First-principles data

At the HSE level, Cs$_2$KLi$_3$Se$_3$O$_{12}$ (Imm2) shows a volume of 19.2 Å^3/atom.

At the GGA-PBEsol level, TiV$_3$Mo$_8$ (P$\bar{4}$m2) shows a volume of 15.9 Å^3/atom.

At the GGA-PBEsol level, Ba$_2$SiSe$_5$ (Cm) shows a volume of 29.7 Å^3/atom.

According to DFT-LDA, TiSnPtSe$_6$ (P312) (remark: doubtful: it relaxed to a cell whose proportions differ from the given one's by over 8%) has a volume of 22.1 Å^3/atom.

According to r²SCAN, SrPtAs2 (Cmcm) has a volume of 22.1 Å^3/atom.

At the HSE level, Al$_5$N$_3$As$_2$ (C2) shows a volume of 14.2 Å^3/atom.

According to HSE, ScZr$_2$Zn$_3$ (P4/mmm) has a volume of 18.6 Å^3/atom.

At the GGA-PBEsol level, SrCrO4 (I41/a) shows a volume of 13.6 Å^3/atom. Experimentally, SrCrO4 (P21/c) has a volume of 14.26 Å³/atom (diffraction).